Simulation summary

Ga3NPAs (P3m1) by MACE-MPA-0 (machine-learned potential) => volume 18.7 Å³/atom
GaAlN2 (P3m1) by r²SCAN => computed band gap 3.39 eV
K3S2O (P3) by PBE => electron effective mass 0.48 m_e
Rb2AuCuO2 (C2/m), in the unit cell of Cs2AuCuO2 by PBE => computed band gap 1.19 eV
W2SSe3 (P2/m), +2% biaxial strain in the (001) plane, other dimensions held by PBE+D3(BJ) => mean distance to the nearest neighbour 2.484 Å, shortest distance from S to its first shell of neighbours 2.418 Å, longest distance from S to its first shell of neighbours 2.427 Å
TiReSi (P-62m) by PBE => lattice constant a 6.811 Å, lattice constant c 3.243 Å, density 10.02 g/cm³, mean distance to the nearest neighbour 2.516 Å, shortest distance from Ti to its first shell of neighbours 2.633 Å, longest distance from Ti to its first shell of neighbours 2.907 Å [measured: a = 6.787, c = 3.223 Å]
KAgIn2Te4 (I-4) by PBE => formation energy -0.42 eV/atom
ZrRu2Nb2N5 (Imm2), external pressure of 15 GPa by PBEsol => density of states within about 0.2 eV of the Fermi level 0.479 states/eV per atom
Pb3SiGe4 (P-43m) by PET-MAD-S 1.6 (machine-learned potential) => bulk modulus 50 GPa
In3GaAlN5 (R3m) by MACE-MPA-0+D3(BJ) (machine-learned potential) (remark: without LO-TO splitting) => highest zone-center phonon 761 cm-1
Hf4TiC2N3 (R3m), +0.75% uniaxial strain parallel to [0001] by rSCAN => computed band gap 0.00 eV
AgCu3O2 (R-3m) by PBE => lowest optical phonon at the zone centre (negative if imaginary) 60.91 cm⁻¹
In2AlSb3 (I-4m2) by PBEsol => computed band gap 0.20 eV
Bh-ordered CoPt by vdW-DF-C09 => magnetic moment 1.10 μB/atom [measured: CoPt (tetragonal, P4/mmm): saturation moment per atom = 1.18 μB (low temperature)]
ω-elemental tantalum (P6/mmm) by PBEsol => mean Fermi velocity 4.587 10⁵ m/s
Li2ScVRh4 (R-3m) by PBE => formation energy -0.49 eV/atom